hybrid DFT (HSE06) gives Cu2MoSe4 [I-42m, no. 121] (strained +3.6% in shear between [100] and [001]) a calculated smallest direct gap of 1.798 eV and a median energy of optical transitions of 4.174 eV. DFT (r2SCAN) predicts that BeZnSe2 [Cm, no. 8] (+0.8% [010] uniaxial strain) has a calculated smallest direct gap of 3.030 eV. GW (G0W0@r2SCAN) gives KPF6 [R-3] (+5.4% shear strain between [0001] and [11-20]) a calculated smallest direct gap of 12.69 eV. DFT (r2SCAN) gives KCuH3 [I4/mmm, no. 139] (in the KAuH3 lattice) (remark: doubtful) a calculated smallest direct gap of 1.511 eV. HSE06+D3(BJ) predicts that As2S2Se [R-3m, no. 166] (in the Sc2S2Se lattice) has a calculated smallest direct gap of 1.209 eV and a hole effective mass (harmonic mean over directions) of 0.493 mₑ. DFT (r2SCAN) predicts that InAlGe2O7 [C2/m, no. 12] has a calculated smallest direct gap of 3.361 eV. DFT (r2SCAN) predicts that TiZrO4 [C2/m, no. 12] (+1.5% [001] uniaxial strain) has a calculated smallest direct gap of 3.813 eV. In experiments on unstrained TiZrO4 (alloy, Pbcn), the band gap is 3.65 eV (diffuse reflectance at room temperature). vdW-DF2 predicts that ZnN6 [C2, no. 5] (under 6 GPa) has a calculated smallest direct gap of 2.725 eV. QSGW gives AgGaS2 (silver thiogallate) [P3m1, no. 156] a calculated smallest direct gap of 2.588 eV. Experimentally, AgGaS2 (chalcopyrite, I-42d) has a band gap of 2.69 eV (300 K, direct). PBEsol+D3(BJ) predicts that Sr3Al2O6 (tristrontium aluminate) [I4/mmm, no. 139] (under biaxial strain of +2.4% in the (100) plane) has a calculated smallest direct gap of 2.021 eV. As measured, unstrained Sr3Al2O6 (Pa-3) has a band gap of 6.3 eV. hybrid DFT (HSE06) gives Ca2TiSnPN3 [Pm, no. 6] a calculated smallest direct gap of 0.936 eV. HSE06+D3(BJ) gives In3GaSe3S [R3m, no. 160] a calculated smallest direct gap of 1.290 eV.